First-principles data

crystal	space group	system	method	volume [Å³ per atom]	experiment
Cu₄Pd₃Sn₃	P3m1	-	DFT-PBEsol	17	-
WPdNi₂Ge₂	P4mm	-	DFT-PBEsol	13	-
C5H8F4N2O	C2/c	at 0.5 GPa	r²SCAN+D3(BJ)	8	C5H8F4N2O (C2/c) at ambient pressure: volume 9.04 Å³/atom (93 K, diffraction)
Ti₅Ir	C2/m	-	DFT-HSE06	16	-
CoPd₂PtTe₆	R-3	at 1.5 gigapascals	r²SCAN+rVV10	22	-
rhombohedral Bi2Te3	R-3m	-	HSE06+D3	34	volume 33.95 Å³/atom (diffraction)
L12 PdCu3	Pm-3m	-3% uniaxial strain along [111]	PET-OMat-S (machine-learned potential)	13	unstrained PdCu3 (Pm-3m): volume 12.56 Å³/atom (diffraction)
Ga2AlAs3	F222	-	DFT-PBEsol	18	-
Mg₂CuGaSe₄	I-4	at 2 gigapascals	DFT-PBEsol	23	-
ordered Sn₀.₇₅Si₀.₂₅	Imm2	-	SevenNet-l3i5+D3(BJ) (machine-learned potential)	31	-
LiCdInTe₂Se	P1	P1 ordering, 50% unlike pairs	DFT-r2SCAN	32	-
ZrNiAs	Cmcm	-0.8% biaxial strain in the (001) plane	rev-vdW-DF2	17	-